Compound & Symmetry & Case & Functional & Atomic volume [Å³ per atom] & expt. \\
\hline
Sc6WO12 & R-3 & -2% uniaxial strain along [1-100] & DFT-PBEsol & 11.2 & unstrained Sc6WO12 (R-3): volume = 11.66 Å³/atom (diffraction) \\